Computed values

Task: estimate the HSE06 result for RaTe2 (space group No. 15).
Answer: computed Eg 0.98 eV

Task: estimate the r2SCAN+U result for CuMnO2 (space group P42/mmc).
Answer: crystallographic density Dx 5.20 g cm⁻³ and energy relative to competing phases 169 meV/atom
When CuMnO2 (crednerite, C2/m) is measured, the density is 5380 kg/m³, or 5.38 g/cm³.

Task: estimate the r2SCAN+rVV10 result for K2CuMnCl6 (space group No. 55).
Answer: maximum local magnetic moment 4.22 μ_B, magnetization 0.20 T, absolute spin polarisation at the Fermi level 83 % and energy gain of the FM state over the most stable alternative spin configuration 11 meV per magnetic atom

Task: estimate the r²SCAN result for SrLaMnO4 (space group I4mm) (remark: the magnetic order is undecided).
Answer: maximum local magnetic moment 3.31 μ_B, magnetization 0.50 T, absolute spin polarisation at the Fermi level 100 % and energy gain of the FM state over the most stable alternative spin configuration 2 meV per magnetic atom
When SrLaMnO4 (alloy, I4/mmm) is measured, the ordered moment is 3.21 μB (for Mn, 20 K, single-crystal neutron diffraction).

Task: estimate the r²SCAN result for Eu3HF5 (space group No. 38).
Answer: maximum local magnetic moment 6.74 μ_B, magnetization 1.87 T and energy gain of the FM state over the most stable alternative spin configuration 3 meV per magnetic atom

Task: estimate the r²SCAN result for Sc6Ru2Ga (space group No. 71).
Answer: net magnetic moment μ 0.00 Bohr magnetons per atom

Q: What does r2SCAN+U give for Ag3NiF6 (space group No. 2) (remark: the magnetic order is undecided)?
A: The net magnetic moment μ is 0.10 Bohr magnetons per atom.

Task: estimate the r2SCAN+U result for RbMnCl3 (space group No. 182).
Answer: formation energy per atom -1.89 eV atom⁻¹
In experiments on RbMnCl3 (hexagonal, hexagonal BaTiO3 type, P63/mmc), the formation enthalpy is -224.7 kcal/mol (298 K, solution calorimetry).

Task: estimate the a test of r2SCAN+U's magnetic order (no splitting calculated) result for MnFeO3 (space group No. 2).
Answer: mean altermagnetic spin-splitting energy calculated with the HSE06 hybrid functional 0.000 eV

Task: estimate the r2SCAN+U result for Ba2VSi2O7I (space group P4bm).
Answer: formation energy per atom -2.95 eV atom⁻¹

Q: What does r2SCAN+U+rVV10 give for FeThI5Br (space group No. 1)?
A: The formation energy per atom is -1.04 eV atom⁻¹.

Task: estimate the HSE06 result for NaVWO6 (space group No. 2).
Answer: computed direct band gap 4.44 eV

Task: estimate the r²SCAN result for alpha-NaOH (space group Cmcm).
Answer: formation energy per atom -1.43 eV atom⁻¹
In the lab, it shows a formation enthalpy of -425 kJ/mol (rhombic, 298 K).

Task: estimate the r²SCAN result for SnSe (space group No. 59).
Answer: crystallographic density Dx 5.92 g cm⁻³, energy relative to competing phases 45 meV/atom, cohesive energy of the solid 3.30 eV atom⁻¹ and total DOS at the Fermi energy 0.01 per eV per atom
Measurements on SnSe (Pnma) find a density of 6.18 g/cm³ (theoretical (fully dense) density) and a cohesive energy of 3.21 eV per atom (heats of formation).

Q: What does r²SCAN give for Sc2OsGa (space group P4/mmm)?
A: The V/N is 17.6 A^3/atom.

Q: What does HSE06 give for K2WTcO6 (space group P4/mmm)?
A: The maximum local magnetic moment is 1.50 μ_B and the magnetization is 0.00 T.

Task: estimate the GGA-PBE result for EuIn4 (space group No. 12).
Answer: crystallographic density Dx 7.16 g cm⁻³, energy relative to competing phases 38 meV/atom, cohesive energy of the solid 2.53 eV atom⁻¹ and total DOS at the Fermi energy 0.51 per eV per atom

Task: estimate the PBE force theorem result for YCo5 (space group No. 74) (transition: Curie).
Answer: θCW (magnetic force theorem) 1277 K, force-theorem magnon bandwidth 628 meV and magnon stiffness calculated with the force theorem 640 meV Å²

Task: estimate the r²SCAN result for Mg2MnBN3 (space group No. 123).
Answer: crystallographic density Dx 3.47 g cm⁻³, cohesive energy of the solid 4.69 eV atom⁻¹ and total DOS at the Fermi energy 0.131 per eV per atom

Task: estimate the PBEsol+DMFT at 600 K result for Mg2MnO3 (space group No. 164).
Answer: magnetic-ion contribution to the states at the poorer edge of the DMFT gap (0 if there is no gap or a wide band sets it) 0.0 %

Task: estimate the r2SCAN+U result for Li2V(PO4)F2 (space group No. 2) (element: Li).
Answer: E_hull after complete Li extraction 51 meV/atom

Q: What does r²SCAN give for EuClF (space group No. 189)?
A: The computed direct band gap is 0.60 eV.

Task: estimate the r²SCAN result for antiperovskite Mn3AgN (space group Pm-3m).
Answer: formation energy per atom -0.32 eV atom⁻¹

Task: estimate the HSE06 result for Rb2HgF4 (space group No. 38).
Answer: V/N 19.6 A^3/atom

Q: What does r2SCAN+rVV10 give for CaIn2S4 (space group No. 74)?
A: The net magnetic moment μ is 0.00 Bohr magnetons per atom.

Task: estimate the r²SCAN result for Au7P10I (space group P-31m).
Answer: G-modulus 41 GPa and elastic modulus 107 GPa

Task: estimate the r2SCAN+U result for Li5V3O8 (space group No. 19).
Answer: crystallographic density Dx 3.80 g cm⁻³ and energy relative to competing phases 35 meV/atom

Task: estimate the GGA-PBE result for La2O2S (space group No. 139).
Answer: net magnetic moment μ 0.00 Bohr magnetons per atom

Task: estimate the r²SCAN result for LaPd2BiSb (space group No. 129).
Answer: formation energy per atom -0.86 eV atom⁻¹

Q: What does r²SCAN give for UOsB4 (space group No. 65)?
A: The excess of occupied over unoccupied states in the immediate vicinity of EF is 0.0 % and the lesser of the two DOS values on either side of the Fermi level is 0.51 per eV per atom.

Q: What does GGA-PBE give for CaO2H2 (space group No. 62)?
A: The crystallographic density Dx is 2.25 g cm⁻³ and the cohesive energy of the solid is 4.41 eV atom⁻¹.
When CaO2H2 (P-3m1) is measured, the cohesive energy is 4.3487 eV per atom (298 K, enthalpy of atomisation at 298.15 K). When CaO2H2 (phase not stated) is measured, the density is 2.24 g/cm³ (hexagonal).

Task: estimate the HSEsol result for K2CdSiS4 (space group I-42m).
Answer: computed direct band gap 4.22 eV, crystallographic density Dx 3.07 g cm⁻³ and energy relative to competing phases 27 meV/atom